DFT results

Crystal & Symmetry & System & expt. & Theory & Remark & Calculated smallest valence-to-conduction band gap at the same k-point [eV] \\
\hline
carbon (C) & R-3, rhombohedral & (10-11)-oriented surface, 3.9 Å film with H-terminated surfaces & bulk C (diamond): smallest direct gap = 7.3 eV (E0' transition) & HSE06@PBE & - & 5.259 \\
indium monoantimonide (InSb) & - & (1 1 0)-oriented surface, 7.0-Å-thick slab & bulk InSb (zincblende, F-43m): band gap = 0.17 eV (300 K) & PBE+D3 & - & 0.845 \\
SrF2 & Pnma & (010) surface, 3.8 Å film & - & HSE06@PBE & - & 8.899 \\
Na2Li2TeSe(11-20) surface & R3m, rhombohedral & 7.1-Å-thick slab & - & HSE06@PBE & - & 2.952 \\
WMoSe4 & C2/m, monoclinic & 2D sheet, 2-layer stack & bulk WMoSe4 (alloy, P63/mmc): smallest direct gap = 1.56 eV (optical absorption at room temperature) & rSCAN & - & 1.506 \\
scandium orthoaluminate (ScAlO3) & C2/m, monoclinic & - & - & DFT-PBEsol & - & 4.039 \\
HfZrS4 & I-4m2, tetragonal & - & - & HSE06@PBE & - & 1.914 \\
2H-zinc monoselenide(10-10) surface & - & 10.3-Å-thick slab & bulk ZnSe (wurtzite, P63mc): band gap = 2.8 eV (300 K, direct) & HSE06@PBE & - & 2.725 \\
GaAlO3(11-20) surface & R-3, rhombohedral & 9.9-Å-thick slab & GaAlO3 (alloy, R-3c): band gap = 6.45 eV (film, XPS energy-loss onset) & PBE0@PBE & - & 4.678 \\
HfGeN2O(0 1 0) surface & Cc, monoclinic & 6.2-Å-thick slab & - & TPSS & - & 2.080 \\
c-boron monophosphide(1 1 0) surface & - & 9.5-Å-thick slab & BP (F-43m): smallest direct gap = 4.25 eV (film, photo- and electroreflectance) & DFT-HSE06 & - & 2.344 \\
indium(II) telluride (InTe) & P63/mmc, hexagonal & 2D sheet, layer count 1 & InTe (P63/mmc): band gap = 2.1 eV (film, 1 layer, scanning tunnelling spectroscopy) & PBE+D3(BJ) & - & 1.668 \\
BaPbH6(11-20) surface & R-3m, rhombohedral & 10.9-Å-thick slab & - & WC & doubtful: the gap is so narrow that the bands may be crossed or inverted & 0.408 \\
In2GaAs3 & P3m1, trigonal & - & - & HSE06+D3(BJ) & - & 0.413 \\
In5P3As2 & R3m, rhombohedral & - & In5P3As2 (alloy, F-43m): band gap = 0.93 eV (film, 4 K, photoluminescence) & rev-vdW-DF2 & doubtful: the gap is so narrow that the bands may be crossed or inverted & 0.053 \\
CdHgAsI(11-20) surface & R3m, rhombohedral & 9.2-Å-thick slab & - & DFT (LDA) & - & 1.072 \\